Calculated properties

Crystal & Space group & System & Theory & Remark & Result & experiment \\
\hline
TaNaF$_{6}$ & P4$_{2}$/mcm & [001], [110] shear strain component = +6.75% & PET-MAD-S 1.6 (machine-learned potential) & - & energy difference ΔE with respect to the unstrained lattice 0.433 meV atom⁻¹; shear stress component 0.229 GPa & - \\
AuNiPd$_{6}$ & P4/mmm & ferromagnetic order & DFT (r2SCAN) & - & formation energy -0.02 eV atom⁻¹ & - \\
Ca2AuO2Cl & R-3m & -2% biaxial strain in the (0001) plane & DFT (r2SCAN) & doubtful & directional harmonic mean hole mass ⟨1/m$_{h}$*⟩⁻¹ 0.800 mₑ & - \\
Co3Pt2Al3 & R-3m & on the lattice of Co3Pt2Ni3 & r2SCAN+rVV10 & - & DOS near E$_{F}$ (about ±0.2 eV) 0.358 states/eV per atom; spin polarization near the Fermi level -20.89 %; largest on-site spin moment 1.882 μ_B & - \\
SnTiBa$_{2}$O$_{6}$ & P4/mmm & constrained to the Ba$_{2}$ZrSnO$_{6}$ lattice & DFT (PBEsol) & without LO-TO splitting & highest-frequency Γ mode without LO–TO splitting 600 cm-1 & - \\
MoRe$_{2}$S$_{6}$ & - & nanosheet & hybrid DFT (HSE06) & doubtful: this k-mesh is coarse for a metal & workfunction 4.21 eV & - \\
Sc2SSe2 & Immm & - & DFT (PBEsol) & - & formation energy -1.77 eV atom⁻¹ & - \\
Ti4TaCrSi4 & P3m1 & - & DFT (r2SCAN) & doubtful & average volume per atom 17.8 Å^3/atom & - \\
Sn$_{3}$As$_{4}$ & P$\bar{4}$3m & under 2 GPa & MACE-MPA-0+D3(BJ) (machine-learned potential) & without LO-TO splitting & highest-frequency Γ mode without LO–TO splitting 215 cm-1 & - \\
Au$_{2}$Ni & Cmmm & atomic ordering with Amm2 symmetry & DFT (PBEsol) & doubtful: it relaxed to a cell whose proportions differ from the given one's by over 8% & average volume per atom 14.8 Å^3/atom & - \\
beta-Cr$_{2}$N & - & uniaxially strained by +1% along [1$\bar{1}$00] & r2SCAN-L & - & DOS near E$_{F}$ (about ±0.2 eV) 1.093 states/eV per atom; energy difference ΔE with respect to the unstrained lattice 0.611 meV atom⁻¹; uniaxial stress (tension positive) 3.210 GPa & - \\
Au$_{3}$Li$_{2}$Er & P4/mmm & - & MS-B86bl & not the ground state; doubtful: the cell isn't fully relaxed & DOS near E$_{F}$ (about ±0.2 eV) 1.028 states/eV per atom; spin polarization near the Fermi level -69.24 %; largest on-site spin moment 2.502 μ_B & - \\
α-MoB & - & - & DFT (r2SCAN) & - & a 3.115 angstrom; c 16.97 angstrom; ρ 8.613 g cm⁻³; avg. NN distance r$_{NN}$ 2.089 angstrom; shortest bond length from Mo to its first coordination sphere 2.313 angstrom; distance from Mo to its farthest first-shell neighbor 2.509 angstrom & a = 3.11, c = 16.97 Å (α, MoB type), density = 8.8 g/cm³ (α) \\
GaPb$_{2}$NaO$_{4}$ & I$\bar{4}$2m & constrained to the NaCd$_{2}$GaO$_{4}$ lattice & optB88-vdW & - & calculated VBM–CBM gap 1.02 eV & - \\
MgGeAs$_{2}$ & I$\bar{4}$2d & (100) biaxial strain, ε = +2.4% & GLLB-SC & - & electron band mass 0.10 mₑ & - \\
B2 FeCo & - & uniaxially strained by +0.8% along [001] & HSE12s & - & DOS near E$_{F}$ (about ±0.2 eV) 0.117 states/eV per atom; spin polarization near the Fermi level 97.84 %; largest on-site spin moment 3.451 μ_B & unstrained FeCo (Pm-3m): ordered moment = 2.9 μB (for Fe) \\
Zn$_{2}$Au$_{4}$ScMg & R3m & R3m ordering, 75% unlike pairs & DFT (r2SCAN) & - & formation energy -0.52 eV atom⁻¹ & - \\
WIr & Cmmm & - & MACE-MPA-0 (machine-learned potential) & - & average volume per atom 15.3 Å^3/atom & WIr (Pmma): volume = 14.78 Å³/atom (diffraction) \\
NbW2S5Se & P3m1 & - & rev-vdW-DF2 & - & average volume per atom 18.6 Å^3/atom & - \\
GaAlNb$_{6}$C$_{2}$ & Amm2 & +3% biaxial strain in (010), no Poisson relaxation & DFT (PBEsol) & doubtful: the average over energy may be far from the value at the Fermi level itself, and can even change the other way & DOS near E$_{F}$ (about ±0.2 eV) 0.473 states/eV per atom & - \\
TiVPb2S8 & P-3m1 & on the lattice of TiVSn2S8 & rVV10 & - & DOS near E$_{F}$ (about ±0.4 eV) 0.436 states/eV per atom; spin polarization near the Fermi level 43.97 %; largest on-site spin moment 1.181 μ_B & - \\
C40 NbSi$_{2}$ & - & - & PET-OMat-S (machine-learned potential) & - & Θ$_{D}$ (elastic) 629.3 K & Debye temperature = 579 K (calorimetric, low-temperature specific heat) \\
FeBa$_{2}$H$_{6}$ & Fm$\bar{3}$m & - & DFT (r2SCAN) & - & optical reflectivity at a wavelength of 589 nm 14.52 %; refractive index at 589 nm 2.229; 589 nm extinction coefficient 0.065; refractive index at 193 nm 2.081; 193 nm extinction coefficient 0.720 & - \\
C$_{10}$H$_{8}$ClNO$_{2}$S & P$\bar{1}$ & - & r2SCAN+D3(BJ) & - & formation energy -0.13 eV atom⁻¹ & - \\
Mg2TaSe3 & P-3m1 & - & rSCAN & doubtful: it includes the strain energy of another functional's geometry & formation energy -0.88 eV atom⁻¹ & - \\
CsPO$_{2}$ & P3$_{1}$21 & - & DFT (r2SCAN) & - & average volume per atom 23.2 Å^3/atom & - \\
YTaO4 & Cmc21 & on the lattice of BiTaO4 & BEEF-vdW & - & calculated VBM–CBM gap 3.54 eV & unstrained YTaO4 (phase not stated): optical gap = 5.0 eV (luminescence excitation spectrum) \\
Ti2CrMo & P4/mmm & - & rMS-RPBEl & doubtful: it includes the strain energy of another functional's geometry & formation energy 0.02 eV atom⁻¹ & - \\
B$_{7}$P$_{3}$As$_{2}$Sb$_{2}$ & R3m & - & PET-MAD-S 1.6 (machine-learned potential) & - & lowest ω$_{opt}$(Γ) (< 0 if imaginary) 70.17 cm-1 & - \\
ZnSnSSe & P2/m & - & hybrid DFT (HSE06) & doubtful: it includes the strain energy of another functional's geometry & formation energy -0.41 eV atom⁻¹ & - \\
Co5NiSe8 & F-43m & - & MS0 & - & DOS near E$_{F}$ (about ±0.4 eV) 0.601 states/eV per atom & - \\
ScGe$_{2}$GaTe$_{5}$ & P3m1 & - & optPBE-vdW & - & DOS near E$_{F}$ (about ±0.2 eV) 0.422 states/eV per atom & - \\